DFT results

Q: What does EAM (force field) give for B2 NiAl in Pm-3m (-1% uniaxial strain along [110])?
A: The volume is 11.3 Å³/atom.
Experiment gives unstrained NiAl (Pm-3m) a volume of 11.96 Å³/atom (diffraction).

Task: estimate the EAM (force field) result for B2 WMo in Pm-3m (-0.75% biaxial strain in the (001) plane) (remark: without LO-TO splitting).
Answer: highest zone-center phonon 202 cm-1

Task: estimate the DFT-PBEsol result for Pb2HfSnO6 in Pmm2, no. 25 (+1.6% uniaxial strain along [100]).
Answer: electron effective mass 0.33 m_e

Task: estimate the SCAN result for Sn3Si5 in Cmm2, no. 35 (remark: doubtful: the gap is so narrow that the bands may be crossed or inverted).
Answer: calculated band gap 0.03 eV

Q: What does DFT-PBEsol give for Zr3CN2 in I4/mmm, no. 139?
A: The density of states within about 0.2 eV of the Fermi level is 0.270 states/eV per atom, the Drude plasma energy (mean over directions) is 6.519 eV, the Drude plasma energy (in the basal plane) is 7.067 eV, the Drude plasma energy (along c) is 5.254 eV, the resistivity times mean free path, ρλ (mean over directions) is 10.19 10⁻¹⁶ Ω m² and the resistivity times mean free path, ρλ (in the basal plane) is 8.836 10⁻¹⁶ Ω m².

Task: estimate the MACE-MPA-0 (machine-learned potential) result for Ta2Ru2Ni3Si8 in R3m, no. 160 (+1.5% biaxial strain in the (0001) plane).
Answer: volume 15.2 Å³/atom

Task: estimate the DFT (LDA) result for La3Pb in Pm-3m, no. 221 (remark: doubtful).
Answer: mean Fermi velocity 3.290 10⁵ m/s

Task: estimate the PET-OMAD-S (machine-learned potential) result for LiBe2SiGe in P4/nmm, no. 129.
Answer: lowest optical phonon at the zone centre (negative if imaginary) 86.97 cm⁻¹

Q: What does PET-OMAD-S+D3(BJ) (machine-learned potential) give for laurite (RuS2) (at 3 GPa)?
A: The volume is 13.9 Å³/atom.
Measurements on RuS2 (Pa-3) at ambient pressure find a volume of 14.72 Å³/atom (diffraction).

Task: estimate the PET-OMat-S (machine-learned potential) result for RhRu2Ag in P3m1, no. 156.
Answer: formation energy 0.15 eV/atom

Task: estimate the DFT-PBEsol result for Ti3VO8 in P-4m2, no. 115 (at 7.5 GPa).
Answer: density of states within about 0.4 eV of the Fermi level 0.236 states/eV per atom, spin polarisation near the Fermi level 77.89 % and largest spin moment on one atom 0.871 μB

Q: What does SevenNet-l3i5 (machine-learned potential) give for Ni3Pb2S2 in R-3m?
A: The volume is 18.2 Å³/atom.
Experiment gives Ni3Pb2S2 (R-3m) a volume of 17.51 Å³/atom (diffraction).

Q: What does PET-OMat-S (machine-learned potential) give for Sb4Bi3Br3 in C2/m, no. 12?
A: The volume is 35.2 Å³/atom.

Task: estimate the DFT-PBE result for Sn3SiO8 in R-3.
Answer: calculated smallest direct gap 1.258 eV

Task: estimate the PET-OMat-S+D3(BJ) (machine-learned potential) result for Al2NP in R3m (-0.75% uniaxial strain along [0001]).
Answer: volume 14.7 Å³/atom

Q: What does PBE+D3(BJ) give for GaAl2B3N6 in Cm, no. 8 (+1.5% uniaxial strain along [010])?
A: The calculated smallest direct gap is 2.188 eV.

Q: What does r2SCAN+D3(BJ) give for LiCuCl2 in R-3m (at 9 GPa)?
A: The volume is 14.2 Å³/atom.

Q: What does HSE06@PBE give for In2AlGaO6 in R3 (at 6 GPa)?
A: The calculated smallest direct gap is 3.985 eV.

Task: estimate the DFT-PBEsol result for MnVO3 in R-3, no. 148 (at 3 GPa).
Answer: calculated band gap 0.00 eV

Q: What does MACE-MPA-0+D3(BJ) (machine-learned potential) give for InGaSe2 in P-6m2, no. 187?
A: The elastic constant C44 is 10.70 GPa.

Q: What does DFT (r2SCAN) give for Ag2BiGaO4 in P-3m1, no. 164?
A: The hole mass (harmonic mean over directions) is 1.733 m_e.

Task: estimate the PET-OMAD-S (machine-learned potential) result for MoIrGe2 in P21 (remark: without LO-TO splitting).
Answer: highest zone-center phonon 295 cm-1

Task: estimate the SevenNet-0 (machine-learned potential) result for LaScO3 in P3m1, no. 156 (remark: doubtful: the cell is unstable against strain in DFT).
Answer: elastic constant C11 148.1 GPa, elastic constant C12 146.9 GPa, elastic constant C13 52.22 GPa, elastic constant C33 96.09 GPa and elastic constant C44 42.15 GPa

Task: estimate the DFT-PBE result for PbSi3 in C2/m, no. 12 (on the lattice of SnSi3) (remark: doubtful).
Answer: density of states within about 0.2 eV of the Fermi level 0.044 states/eV per atom

Q: What does r2SCAN+rVV10 give for AgMgBO3 in C2/c (on the lattice of NaMgBO3)?
A: The electron effective mass is 0.37 m_e.

Q: What does DFT (r2SCAN) give for PtAl2 in I4/mmm, no. 139 (-1% biaxial strain in the (001) plane)?
A: The lowest optical phonon at the zone centre (negative if imaginary) is 166.3 cm⁻¹.

Q: What does DFT-PBE give for hcp Al in P63/mmc, no. 194 (started as hcp)?
A: The elastic constant C13 is 51.04 GPa, the elastic constant C33 is 112.0 GPa, the elastic constant C44 is 13.21 GPa, the energy relative to the P63/mmc structure is 19.63 meV/atom, the Poisson's ratio (Hill average) is 0.363 and the longitudinal speed of sound in a polycrystal is 6.167 km/s.
In experiments on Al (Fm-3m), the Poisson's ratio is 0.345 (293 K, isotropic aggregate) and the longitudinal speed of sound is 6.42 km/s (polycrystal, 295 K).

Task: estimate the PET-OMAD-S (machine-learned potential) result for AgCu2Sn in Pmn21, no. 31 (-0.5% biaxial strain in the (001) plane).
Answer: volume 15.2 Å³/atom

Task: estimate the rev-vdW-DF2 result for Pd2Se3S in P21, no. 4 (+1% uniaxial strain along [010]).
Answer: lattice constant a 5.786 Å, lattice constant b 5.933 Å, lattice constant c 7.276 Å, density 6.406 g/cm³, mean distance to the nearest neighbour 2.361 Å and shortest distance from S to its first shell of neighbours 2.281 Å

Task: estimate the PET-OMat-S (machine-learned potential) result for Si2GeN4 in P21/m (+2.4% biaxial strain in the (100) plane).
Answer: volume 11.6 Å³/atom

Task: estimate the DFT-PBEsol result for Pb2ScTaO6 in P4/mmm, no. 123.
Answer: volume 13.3 Å³/atom

Q: What does PET-MAD-S 1.6 (machine-learned potential) give for In2B2P3As in Pmm2, no. 25?
A: The shear modulus (Hill average) is 51.49 GPa and the Young's modulus (Hill average) is 131.1 GPa.